First-principles data

According to GGA-PBEsol, tetragonal SrAl4 (I4/mmm) has a ρ_ab (phonon-limited, 300 K) of 16.45 uOhm cm, an e-ph resistivity at 300 K (I ∥ c) of 48.26 uOhm cm, an EPC constant λ of 0.340 and an electronic mean free path at T = 300 K of 10.60 nm.

At the PET-OMAD-S (machine-learned potential) level, trigonal Pb2HgTe3 (P-3m1) shows a heat of formation of -0.25 eV/atom.

When ScS (Fm-3m) is measured, the resistivity is 20 μΩ cm (300 K). According to r²SCAN, rock-salt ScS (Fm-3m) has an electrical resistivity at 300 K of 34.1 uOhm cm.

At the r²SCAN level, O3-NaCoO2 (R-3m) shows a calculated minimum direct band gap of 1.859 eV.

Measurements on NaSbF6 (Fm-3m) at ambient pressure find a = 8.184 Å (powder X-ray diffraction). According to r²SCAN, cubic NaSbF6 (Fm-3m) (under an applied pressure of 2.5 GPa) (remark: doubtful) has a cell parameter a of 8.086 Å and a volume change of -6.639 %.

According to GGA-PBEsol, cubic Ca3GeP (Pm-3m) has an isotropic Poisson ratio (VRH) of 0.247, a polycrystalline P-wave velocity of 5.278 km s⁻¹, a v_t (polycrystal) of 3.059 km s⁻¹ and a Debye temperature from elastic constants of 324.9 K.

In experiments on InP (F-43m), the band gap is 1.35 eV (cubic (-43m)). At the HSE level, InP shows a calculated bandgap energy of 1.32 eV.

According to PET-OMAD-S (machine-learned potential), perovskite KMgF3 (Pm-3m) (under biaxial strain of +0.8% in the (001) plane) has a strain energy E_s of 0.766 meV per atom and an average of the two in-plane principal stresses (tension taken as positive) of 1.182 GPa.